Simulation summary

LDA gives InGa2AlAs4 (space group Amm2) a V/N of 23.8 Å³ per atom.
PET-MAD-S 1.6 (machine-learned potential) predicts that In4P3As (space group P3m1) (+1.6% uniaxial strain along [0001]) has a V/N of 26.6 Å³ per atom.
r2SCAN predicts that Hf2AlC (space group No. 160) has a V/N of 16.6 Å³ per atom.
PBEsol predicts that Ca3AuN (space group Pm-3m) has a V/N of 21.6 Å³ per atom. In the lab, it shows a volume of 22.42 Å³/atom (diffraction).
PET-OMAD-S (machine-learned potential) predicts that ZrAuAl (space group No. 216) has a V/N of 20.4 Å³ per atom.
WC gives zinc-blende beryllia (at 4 GPa) a V/N of 6.7 Å³ per atom. Experimentally, BeO (P63mc) at ambient pressure has a volume of 6.90 Å³/atom (diffraction).
SOGGA gives magnesia (MgO) (space group No. 136) a V/N of 12.4 Å³ per atom. When MgO (Fm-3m) is measured, the volume is 9.35 Å³/atom (300 K, diffraction).
HSE06 predicts that W4Nb3Mo (space group Cm) has a V/N of 16.3 Å³ per atom.
r2SCAN predicts that Nb3Ru4Cu (space group No. 139) (-1.2% biaxial strain parallel to (001)) has a V/N of 14.8 Å³ per atom.
MS2 gives VRu2Zn (space group No. 225) (at 10 GPa) a V/N of 12.7 Å³ per atom.
HSE06 gives NaZrRhSn (space group No. 216) a V/N of 17.9 Å³ per atom.
r2SCAN+D3(BJ)-ATM predicts that YGaF6 (space group No. 225) has a V/N of 16.6 Å³ per atom.